Computed values

When Na₂SiH₆ (Fm3̄m, No. 225) is calculated with DFT-r2SCAN, the volume is 9.8 Å³/atom.
We ran r2SCAN+U on ZnCoO2 (Pna21) and found that its volume is 11.9 Å³/atom.
We ran r2SCAN+rVV10 on Nb₉O₁₈I₁₀ (C2/m, No. 12) and found that its volume is 19.9 Å³/atom.
When Li₄AlVN₄ (P2/m, No. 10) (treated as non-magnetic) is calculated with DFT-HSE06, the volume is 8.2 Å³/atom.
We ran DFT-PBE on bismuth orthovanadate (I4/mcm, No. 140) and found that its volume is 13.1 Å³/atom. As measured, BiVO4 (Pbcn) has a volume of 13.51 Å³/atom (diffraction).
When Cu₆InO₈Cl (Fm3̄m, No. 225) is calculated with DFT-r2SCAN, the volume is 11.8 Å³/atom.
We ran r2SCAN+rVV10 on NbIBr₃ (Cm, No. 8) and found that its volume is 30.8 Å³/atom.
When KInAt₄ (I4₁/a, No. 88) is calculated with DFT-r2SCAN, the volume is 49.6 Å³/atom.